First-principles data

| compound | symmetry | case | method | remark | calculated minimum direct band gap [eV] | observed |
|---|---|---|---|---|---|---|
| Pb5STe4 | I4/mmm | at 2 GPa | DFT (PBE) | - | 0.386 | - |
| In2AlAs3 | I-4m2 | -3% uniaxial strain along [110], other dimensions held | HSE06@PBE | - | 1.033 | - |
| cubic barium zirconium oxide | - | - | revPBE | - | 3.424 | smallest direct gap 4.86 eV (cubic perovskite, UV-visible transmittance) |
| GaBNP | #187 | - | DFT-LDA | - | 0.397 | - |
| lanthanum yttriate | #156 | at 5 GPa | HSE06 hybrid DFT | - | 5.915 | - |
| In2S3 | - | sheet, on the lattice of Sb2S3 | HSEsol | - | 2.597 | - |
| WMoSTe3 | #44 | -1% biaxial strain in the (010) plane | DFT (PBEsol) | - | 0.485 | - |
| TiSiC2 | #156 | +3% biaxial strain in the (0001) plane, other dimensions held | r2SCAN meta-GGA | - | 1.724 | - |
| tungsten(IV) telluride | - | atomically thin sheet, -0.75% biaxial strain in its plane | DFT-LDA | - | 1.135 | - |
| ordered InAs0.5P0.5 | #156 | - | AM05 | doubtful: the gap is so narrow that the bands may be crossed or inverted | 0.062 | - |
| Si3P4 | #176 | at 3 GPa | HSE06+D3(BJ) | - | 0.599 | - |
| molybdenum sulfoselenide | #12 | +2% biaxial strain in the (100) plane | r²SCAN+D3(BJ) | - | 1.305 | - |